1. PtZn3 in No. 187: r2SCAN volume 14.5 Å³/atom
2. WRh3 in I4/mmm, at 5 GPa: optB86b-vdW volume 13.9 Å³/atom; vs observed: WRh3 (P63/mmc) at ambient pressure: volume 14.00 Å³/atom (diffraction)
3. ordered Ta0.25Nb0.75Mo in No. 25: PET-OMAD-S (machine-learned potential) volume 16.7 Å³/atom
4. ordered CaTe0.2Se0.8 in No. 71: PBEsol+D3(BJ) hole mass (harmonic mean over directions) 0.400 m_e
5. CaMgAu2 in P4/mmm: PET-MAD-S 1.6 (machine-learned potential) (remark: without LO-TO splitting) highest zone-center phonon frequency 242 cm-1
6. YNiB2 in No. 38: r2SCAN (remark: without LO-TO splitting) highest zone-center phonon frequency 1021 cm-1
7. Cu2ZnCdV2O8 in No. 12, (001) in-plane biaxial strain of +4.5%, no out-of-plane cell relaxation: DD-RSH-CAM computed smallest direct gap 3.492 eV
8. Ga4Al3Sb7 in R3m: r2SCAN mean electron effective mass 0.06 m_e